Calculated properties

Formula  Symmetry  Case  Method  Remark  Result  measured
Mg3Al2O6  R3m  -  DFT (PBEsol)  -  Debye temperature from elastic constants 633.8 K  -
SrPbTi2O6  Pmm2  [010] axis strained by +3.6%, remaining dimensions unchanged  DFT (PBE)  -  energy relative to the unstrained structure 8.553 meV atom⁻¹; σ (uniaxial, tension positive) 5.565 GPa  -
ordered CuS0.75Se0.25  P3m1  -  MACE-MPA-0 (machine-learned potential)  -  elastic constant C44 17.27 GPa  -
scandium aluminate (ScAlO3)  R3c  -  DFT (PBEsol)  -  theoretical lowest direct band-gap energy E_dir 4.815 eV  -
Ge2ZrNbO6  Pmm2  -  DFT (PBEsol)  -  near-Fermi-level density of states (DOS, window half-width ≈ 0.2 eV) 0.217 states/eV per atom  -
TiTaNbMo3  Cmm2  +2.25% shear strain between [001] and [010]  DFT (PBEsol)  -  near-Fermi-level density of states (DOS, window half-width ≈ 0.2 eV) 0.962 states/eV per atom  -
zinc-blende aluminum nitride  -  (111) in-plane biaxial strain of +1%  GLLB-SC  -  average electron effective mass 0.41 mₑ  -
V3Pd2O9  Cc  -  PBE+U  -  magnetization M 0.07 μ_B/atom  -
boron antimonide (BSb)  -  two-dimensional (2D) nanosheet  PET-MAD-S 1.6 (machine-learned potential)  without LO-TO splitting  highest Γ-point phonon frequency 637 1/cm  -
In2Bi  P6/mmm  -  r2SCAN meta-GGA  -  average band velocity magnitude at EF 10.37 10⁵ m/s  -
lanthanum oxyselenide (La2O2Se)  P-3m1  (10-10) in-plane biaxial strain of +1%  r2SCAN meta-GGA  doubtful  average electron effective mass 0.91 mₑ  -
K2ZrWO6  P4/mmm  pressure: 12 GPa  PET-OMat-S (machine-learned potential)  -  cell volume per atom 12.8 Å^3/atom  -
sodium manganese trifluoride (NaMnF3)  Pm-3m  -  DFT (PBE)  -  average electron effective mass 0.55 mₑ  -
NiAuSn6Bi2  P2  -  DFT (PBEsol)  -  ρ_calc 9.373 g/cm³; mean nearest-neighbour (NN) spacing 2.744 Å; unit cell dimension a 6.489 Å; cell parameter along the b axis 6.494 Å; cell length c 6.617 Å; lattice parameter β (conventional cell) 118.3 deg  -
Pt2Cu3Al3  P-6m2  -  DFT (PBEsol)  -  near-Fermi-level density of states (DOS, window half-width ≈ 0.2 eV) 0.448 states/eV per atom  -
ordered In0.75Ga0.25S  Cmmm  -  MACE-MPA-0 (machine-learned potential)  -  cell volume per atom 22.4 Å^3/atom  -
bromine trifluoride (BrF3)  Cmc2_1  uniaxial [001] strain of +1%  PBEsol+D3  -  orientationally averaged effective hole mass (harmonic average) 1.782 mₑ  -
Li2LuBiS4  C2/m  -  revPBE  -  formation energy -1.28 eV atom⁻¹  -
Sr2SbTaO6  P4/mmm  -  SevenNet-0 (machine-learned potential)  -  formation energy -2.45 eV atom⁻¹  -
RbAg2I3  Cmcm  -  SevenNet-0 (machine-learned potential)  -  VRH shear modulus G 3.24 GPa; E_VRH 8.61 GPa; Poisson's ratio νH in the Hill approximation 0.329; polycrystalline longitudinal sound velocity 1.672 km/s; transverse sound velocity vt of the polycrystalline aggregate 0.844 km/s; Debye temperature from elastic constants 81.40 K  -
K2TaNbO6  P4/mmm  -  r²SCAN+rVV10  doubtful  average electron effective mass 0.42 mₑ  -
Pb2ZrTiO6  Pmm2  -  SevenNet-0 (machine-learned potential)  without LO-TO splitting  highest Γ-point phonon frequency 714 1/cm  -
Ca2H3NO6  P-62m  -  GW (G0W0@PBE)  -  theoretical VBM–CBM gap 6.28 eV  -
germanium monosulfide (GeS)  P6_3mc  -  r2SCAN meta-GGA  -  cell volume per atom 25.3 Å^3/atom  GeS (Pnma): volume 20.54 Å³/atom (diffraction)
ordered Cd0.5Zn0.5S  Ima2  -  MACE-MPA-0 (machine-learned potential)  -  formation energy -0.71 eV atom⁻¹  -
TiSnSe4  -  sheet  rSCAN  -  E_vac − EF 6.00 eV  -
ordered W0.5Mo0.5Se2  -  two-dimensional (2D) nanosheet, +1.5% in-plane uniaxial strain perpendicular to the shortest lattice vector  PET-MAD-S 1.6 (machine-learned potential)  -  lowest zone-center optical phonon frequency (negative if imaginary) 100.6 1/cm  -
Zr3P2S3  P-62m  -  PET-OMat-S (machine-learned potential)  without LO-TO splitting  highest Γ-point phonon frequency 388 1/cm  -
Ge4STe3  Pm  +4.5% biaxial strain in the (010) plane, other dimensions held  r²SCAN+rVV10  -  orientationally averaged effective hole mass (harmonic average) 0.200 mₑ; average in-plane stress (tensile positive) 1.314 GPa  -
gallium(II) sulfide (GaS)  -  two-dimensional (2D) nanosheet, biaxial strain ε∥ = -1.5%  DFT (PBEsol)  -  ionisation energy 6.34 eV  -
SnGeSi6  P-42m  -  DFT (PBE)  doubtful: the gap is so narrow that the bands may be crossed or inverted  theoretical VBM–CBM gap 0.14 eV  -
NaBaF3  Pm-3m  -  GW (G0W0@PBE)  -  theoretical VBM–CBM gap 9.43 eV  -